Computed values

Crystal; Symmetry; Case; Theory; Remark; Result; lab value
CdZn3Se4; P-4m2; +1.5% biaxial strain in the (110) plane; r2SCAN meta-GGA; -; lowest optical phonon frequency at Γ (imaginary shown as negative) 44.79 cm-1; -
Ca3CdO4; Pm-3m, #221; -; vdW-DF3-opt1; -; bulk elastic modulus 123 GPa; -
Cs2TeI6; Fm-3m, #225; -; PET-MAD-S 1.6 (machine-learned potential); -; enthalpy of formation -1.1 eV atom⁻¹; -
Na2Hf3ZrN6; Cm, #8; -; SOGGA; doubtful: it includes the strain energy of another functional's geometry; enthalpy of formation -1.6 eV atom⁻¹; -
CoCu3; R-3m, #166; -; EAM (force field); -; lowest optical phonon frequency at Γ (imaginary shown as negative) 77.94 cm-1; -
MgScZnNi; F-43m, #216; -; DFT-LDA; -; "electronic density of states near the Fermi level (within about 0.2 eV) 0.656 states/eV per atom; ⟨v_F⟩ 5.042 10⁵ m/s"; -
MgCd2SeSTe; Cm; +3% biaxial strain in the (001) plane, other dimensions held; HSE06 hybrid DFT; without LO-TO splitting; top zone-centre optical mode 293 cm-1; -
Rb2Ba2BiSb; P-4m2; -; r2SCAN meta-GGA; -; theoretical bandgap energy 1.1 eV; -
Ir2Ag5; C2/m, #12; -; HSE06 hybrid DFT; without LO-TO splitting; top zone-centre optical mode 193 cm-1; -
RuPdP; F-43m, #216; -; SevenNet-l3i5 (machine-learned potential); -; "isotropic shear modulus μ (Hill approximation) 43.22 GPa; Young's modulus (Voigt–Reuss–Hill average) 122.4 GPa; second-order elastic constant C11 352.4 GPa; second-order elastic constant C12 187.1 GPa; second-order elastic constant C44 27.12 GPa; isotropic Poisson ratio (VRH) 0.416"; -
ZrSn2S4Se2; P3m1, #156; at 3 GPa; rVV10; without LO-TO splitting; top zone-centre optical mode 334 cm-1; -
HfTi2B6; P6/mmm, #191; -; optB86b-vdW; -; enthalpy of formation -1.1 eV atom⁻¹; -
CoPtFe; Imm2; -; DFT (PBEsol); -; V/N 12 A^3/atom; -
Lu4SnC2Bi; P-6m2, #187; -; BEEF-vdW; -; electronic density of states near the Fermi level (within about 0.2 eV) 0.357 states/eV per atom; -
Ga3AlNAs3; Cm, #8; -; GFN1-xTB (tight binding); -; V/N 20 A^3/atom; -
Ta4Se3S5; P3m1, #156; on the lattice of Pd4Se3S5; rVV10; "doubtful: a control may not isolate what it is meant to, or may not be quite as described; without LO-TO splitting"; top zone-centre optical mode 405 cm-1; -
rock-salt SnTe; Fm-3m, #225; -; HISS; -; V/N 33 A^3/atom; volume = 31.55 Å³/atom (diffraction)
MgHgZn2S4; R3m, #160; +2.4% biaxial strain in the (0001) plane; DD-RSH-CAM; -; theoretical bandgap energy 2.4 eV; -
YScPt; P4/nmm, #129; -; PET-OMat-S (machine-learned potential); -; enthalpy of formation -0.9 eV atom⁻¹; -
Zr2Co3Al; R-3m, #166; -; DFT (PBEsol); -; bulk elastic modulus 179 GPa; -
In7P5As2; R3m, #160; -; r2SCAN meta-GGA; doubtful; "⟨ε_∞⟩ 10.59; n_avg (long-wavelength limit, mean over directions) 3.255"; -
CsKGa2S4; I422; -; WC; -; theoretical bandgap energy 2.8 eV; -
Cd3Sn2Se4Te; R3m, #160; -; r2SCAN meta-GGA; -; V/N 26 A^3/atom; -
Ca2Mn4N2AsP; Amm2, #38; -; DFT-LDA; not the ground state; net spin moment 0.5 Bohr magnetons per atom; -